{"formula": "Ga2Te5 (digallium pentatelluride)", "sg": "Cmc21", "case": "freestanding sheet, layer count 2", "xc": "HSE06+D3", "computed band gap [eV]": 1.39, "expt.": "Ga2Te5 (I4/m): smallest direct gap 1.36 eV (film, optical absorption corrected for scattering)"}